MgP2H4 in I-4m2, No. 119 by G0W0 with the Bethe-Salpeter equation (from r²SCAN) → lowest direct excitonic transition energy from G₀W₀ and the Bethe–Salpeter equation 4.34 eV, calculated binding energy of the exciton associated with the optical gap 1.43 eV
CoF3 in P4_2/mnm, No. 136 by r²SCANh → V/N 11.9 Å^3/atom [lab value: CoF3 (R-3c): volume 12.09 Å³/atom (diffraction)]
NaLi3Cl4 in Pm-3m, No. 221 by r²SCAN0 → V/N 18.1 Å^3/atom
NaCaBi in Pnma, No. 62 by DFT-HSE06 → calculated E_gap 0.81 eV
Zn2Al2TaN5 in P21 by DFT-r2SCAN → magnetic moment 0.00 μB per atom
K2MnSe2 in Ibam, No. 72 by r²SCAN+rVV10 → V/N 29.3 Å^3/atom [lab value: volume 30.44 Å³/atom (diffraction)]
KMn2F7 in P-1, No. 2 by DFT-PBE → D_calc 2.95 g/cc, decomposition energy ΔE_d (compound minus competing phases) 3 meV atom⁻¹, crystal binding energy relative to isolated atoms 4.24 eV atom⁻¹
MnCr2SbTe2 in P-3m1, No. 164 by DFT-r2SCAN → D_calc 6.37 g/cc, decomposition energy ΔE_d (compound minus competing phases) 111 meV atom⁻¹, crystal binding energy relative to isolated atoms 3.15 eV atom⁻¹, electronic density of states at the Fermi level N(E_F) 0.44 per eV per atom
EuYBrF4 in Pmma, No. 51 by r²SCAN+U, with Eu²⁺ and U = 5 eV → lowest empty 4f level in r2SCAN+U 12.4 eV, r2SCAN+U energy of the highest occupied 4f state 1.8 eV
EuZr(PO4)2 in C2/m, No. 12 by DFT-r2SCAN → calculated E_gap 0.27 eV
Ti6Pd5As6 in Amm2 by DFT-r2SCAN → largest local moment 0.74 μB, μ_0M_s 0.00 T, Fermi-level spin polarization magnitude 0.0 %, lowest energy among non-FM spin configurations, referenced to FM -27 meV per magnetic atom
CsGa27Ge25Te26 in R3, No. 146 by r²SCAN+rVV10 → formation energy -0.28 eV atom⁻¹
Al3PSe3 in Amm2, No. 38 by DFT-r2SCAN → V/N 23.4 Å^3/atom
Cs2SbBrCl4 in I4mm, No. 107 by DFT-r2SCAN → optical dielectric constant calculated with r2SCAN 2.97
CoS in P-3m1 by r²SCAN+rVV10 → D_calc 4.56 g/cc, crystal binding energy relative to isolated atoms 4.38 eV atom⁻¹, electronic density of states at the Fermi level N(E_F) 0.546 per eV per atom [lab value: CoS (P63/mmc): cohesive energy 4.1 eV per atom; CoS (phase not stated): density 5.45 g/cm³ (described as amorphous powder)]
FeTh2S5 in C2/c by DFT-r2SCAN → D_calc 6.53 g/cc, decomposition energy ΔE_d (compound minus competing phases) 20 meV atom⁻¹, crystal binding energy relative to isolated atoms 5.77 eV atom⁻¹
FeRe2O8 in P-3m1, No. 164 by DFT-r2SCAN (remark: the magnetic order is undecided) → largest local moment 3.57 μB, μ_0M_s 0.26 T, Fermi-level spin polarization magnitude 100 %, lowest energy among non-FM spin configurations, referenced to FM 0.0 meV per magnetic atom
RhPtBi4 in C2/m, No. 12, spin-unpolarized by DFT-r2SCAN → D_calc 12.10 g/cc, crystal binding energy relative to isolated atoms 3.56 eV atom⁻¹, electronic density of states at the Fermi level N(E_F) 0.522 per eV per atom
TiTcO4 in P2_1/c, No. 14 by a test of r²SCAN+U's magnetic order (no splitting calculated) → average altermagnetic spin splitting (HSE06) 0.000 eV
Be3Ti7N9 in R3m, No. 160 by DFT-PBE → D_calc 4.79 g/cc, decomposition energy ΔE_d (compound minus competing phases) 37 meV atom⁻¹, crystal binding energy relative to isolated atoms 6.54 eV atom⁻¹, electronic density of states at the Fermi level N(E_F) 0.34 per eV per atom
BiCd3I3 in R3m by r²SCAN+rVV10 → V/N 38.8 Å^3/atom
KMn2O4 in C2/m by DFT-PBE → magnetic moment 0.05 μB per atom
ScFeSi in Pnma, No. 62 by DFT-r2SCAN → magnetic moment 0.00 μB per atom
MnVO4 in I4_1md, No. 109 by DFT-r2SCAN → formation energy -2.33 eV atom⁻¹